First-principles data

compound & symmetry & theory & remark & ΔHf [eV atom⁻¹] & measured \\
\hline
TiAuZnSn & Pmmm & hybrid DFT (HSE06) & - & -0.3 & - \\
BeHg₃Te₄ & P4̄3m, no. 215 & DFT (r2SCAN) & - & -0.2 & - \\
BiPb₂SbSe₅ & Cm, no. 8 & DFT-LDA & doubtful: it includes the strain energy of another functional's geometry & -0.3 & - \\
S₅SeTi₃ & P3m1, no. 156 & r2SCAN+D3(BJ) & - & -1.4 & - \\
Mo₂NbO₆Ti & R3, no. 146 & hybrid DFT (HSE06) & doubtful: it includes the strain energy of another functional's geometry & -2.2 & - \\
Sc₂ZnZr & P4/mmm, no. 123 & hybrid DFT (HSE06) & - & -0.2 & - \\
F₆OsRb & R3̄m, no. 166 & DFT-LDA & - & -2.4 & - \\
CoKTe₂ & R3m, no. 160 & r2SCAN+rVV10 & - & -0.5 & - \\
Ca₄F₄SSe & Cmmm, no. 65 & DFT (r2SCAN) & - & -3.4 & - \\
AgAuTi₄ & P4/mmm, no. 123 & BEEF-vdW & - & -0.2 & - \\
Ba₂Ge & Fm3̄m, no. 225 & PET-OMAD-S (machine-learned potential) & - & -0.5 & - \\
BrCl₂Na & P6₃/mmc, no. 194 & DFT (r2SCAN) & - & -1.1 & - \\
beta′-Cu₄Ti & - & hybrid DFT (HSE06) & - & 0.0 & Cu4Ti (Pnma): formation enthalpy = -27.65 kJ/mol (calorimetry) \\
Ta2W3CN4 & P-6m2 & PET-OMat-S (machine-learned potential) & - & -0.5 & - \\
MgRhZn & Imma, no. 74 & hybrid DFT (HSE06) & - & -0.5 & - \\
BiCdNaSr & F4̄3m, no. 216 & DFT-LDA & - & -0.5 & - \\
Ge₂Mn₆Si & P6̄2m, no. 189 & DFT (PBEsol) & - & -0.1 & - \\
CuIr₂Ti & P4/mmm, no. 123 & hybrid DFT (HSE06) & doubtful: it includes the strain energy of another functional's geometry & -0.6 & - \\
ordered Sr₀.₅Ca₀.₅Br & R3̄m, no. 166 & r2SCAN-L & - & -1.6 & - \\
GePdSe₄ & P2/m, no. 10 & r2SCAN+rVV10 & - & -0.3 & - \\
Ba2Sr2Mg4Si3Ge & I4mm & DFT-LDA & - & -0.5 & - \\
Ca₄Mg & I4/m, no. 87 & hybrid DFT (HSE06) & - & 0.0 & - \\
F₂Se₂Sr₂Zn & P4̄m2, no. 115 & DFT (r2SCAN) & - & -2.7 & - \\
Ba₂Mg₂P₄Sr & C2/m, no. 12 & DFT (PBEsol) & - & -1.0 & - \\